Computed values

Task: estimate the PBEsol+D3(BJ) result for the (100) surface of Na2ZnPH [P21/m] (17.9 Å film).
Answer: E_vac − E_VBM 2.28 eV

Task: estimate the DFT (r2SCAN) result for Sc4In2Al2ON7 [Cm, monoclinic] (pair arrangement: intermediate).
Answer: closest separation of the O atom pair 3.280 Å

Task: estimate the DFT (r2SCAN) result for Cu3ScAl2SiSe8 [P-4, tetragonal] (remark: doubtful).
Answer: electron band mass 0.46 m0

Q: What does PBEsol+D3(BJ)+SOC give for a sheet of AsSeCl [P3m1] (2 layers) (remark: doubtful)?
A: The electron affinity χ is 4.19 eV.

Q: What does hybrid DFT (HSE06) give for La3CSb [Pm-3m, cubic]?
A: The N(E) within ~0.4 eV of E_F is 0.573 states/eV per atom, the Hill-averaged shear modulus G_H is 44.26 GPa, the Young's modulus (Voigt–Reuss–Hill average) is 109.2 GPa, the elastic stiffness coefficient c11 is 145.0 GPa, the elastic stiffness coefficient c12 is 29.92 GPa and the elastic stiffness coefficient c44 is 37.09 GPa.

Q: What does AM05 give for the (100) surface plane of BaPt2Zn2 [I4/mmm, tetragonal] (thickness t = 8.6 Å) (remark: doubtful: it includes the strain energy of another functional's geometry)?
A: The surface formation energy is 1.21 J m⁻².

In experiments on La2Cu2O5 (Pbam), the volume is 12.52 Å³/atom (296 K, diffraction).
Task: estimate the r2SCAN+SOC result for La2Cu2O5 [Pbam, orthorhombic].
Answer: volume per atom 12.4 Å3/atom

Q: What does hybrid DFT (HSE06) give for the (10-10) surface of Y3PtGa3Sn2 [P-62m] (12.5 Å film) (remark: doubtful)?
A: The N(E) within ~0.2 eV of E_F is 0.247 states/eV per atom.

Task: estimate the DFT (PBEsol) result for Mn replacing Ni (Mn_Ni) (next to 8 Ni and 4 Pt) in FePt3Ni12 [Fmmm, orthorhombic] (on 1 of 24 sublattice sites).
Answer: ΔE_sub -0.31 eV

Task: estimate the HSE12s+SOC result for the (10-10) surface plane of SrCa2Te3 [P-3m1, trigonal] (thickness t = 11.8 Å).
Answer: electron affinity χ 2.93 eV

Task: estimate the r2SCAN+D4 result for AgCu4 [I4/mmm, tetragonal].
Answer: volume per atom 12.5 Å3/atom

Task: estimate the TASK result for the (0001) surface plane of Pt3Sn [P6_3/mmc, hexagonal] (thickness t = 4.6 Å).
Answer: N(E) within ~0.2 eV of E_F 0.975 states/eV per atom

Task: estimate the DFT (PBEsol) result for a neutral Ni-site vacancy (V_Ni) in Ti2Pt2NiCuZn2 [P-4m2, tetragonal] (32-atom cell, μ_i = μ_i(pure element)).
Answer: energy of formation 0.71 eV

Task: estimate the DFT (LDA) result for a (110) thin film of Ti4RhAg (≈8 Å thick, Rh → Au substitution at the outermost Rh sites).
Answer: N(E) within ~0.2 eV of E_F 1.048 states/eV per atom, near-E_F spin polarization 15.48 % and maximum spin magnetic moment on a single atom 0.554 Bohr magnetons

Q: What does r2SCAN+D3(BJ)-ATM give for a neutral Se vacancy in CuIn2S2Se2 [C2] (35-atom cell)?
A: The N(E) within ~0.4 eV of E_F is 0.567 states/eV per atom.

Q: What does HSE03 give for Cu4Zn2SnGeSeS3Te4 [Cm, monoclinic] (remark: doubtful: it includes the strain energy of another functional's geometry)?
A: The ΔE_mix vs. Cm Cu4Zn2Sn2SeS3Te4 and Cm Cu4Zn2Ge2SeS3Te4 is 5.056 meV atom⁻¹.

Task: estimate the DFT (LDA) result for ScZr4Co5 [P4/mmm] (remark: doubtful: it includes the strain energy of another functional's geometry).
Answer: ΔH_f -0.24 eV/atom

Task: estimate the optPBE-vdW result for the (010) surface plane of Ca3Sc2HfAs6 [C2/m, monoclinic] (thickness t = 17.7 Å).
Answer: workfunction 4.35 eV

Q: What does hybrid DFT (HSE06) give for neutral interstitial Sn (Sn_i) in Mg6Sn5Bi [C2/m, monoclinic] (24-atom cell, μ_i = μ_i(pure element)) (remark: doubtful: it includes the strain energy of another functional's geometry)?
A: The energy of formation is 1.65 eV.

Q: What does vdW-DF-cx give for Ag replacing Au (Ag_Au) (next to 6 Au and 4 Pt) in CaPt4Au8 [C2/m, monoclinic] (on 1 of 16 sublattice sites)?
A: The N(E) within ~0.4 eV of E_F is 0.474 states/eV per atom.

Task: estimate the hybrid DFT (HSE06) result for the (100) surface plane of YPd2Si2 [I4/mmm, tetragonal] (thickness t = 10.2 Å) (remark: doubtful: it includes the strain energy of another functional's geometry).
Answer: surface formation energy 1.69 J m⁻²

Q: What does DFT (r2SCAN) give for the (10-10) surface plane of PtTe [P6_3/mmc, hexagonal] (thickness t = 11.0 Å)?
A: The surface formation energy is 0.39 J m⁻².

Task: estimate the hybrid DFT (HSE06) result for P replacing As (P_As) in VMn2As [Fm-3m, cubic] (on 1 of 8 sublattice sites).
Answer: N(E) within ~0.4 eV of E_F 0.046 states/eV per atom

Q: What does BLYP give for the (10-10) surface of PtAgBi2 [P-3m1] (3.8 Å film)?
A: The N(E) within ~0.2 eV of E_F is 0.286 states/eV per atom.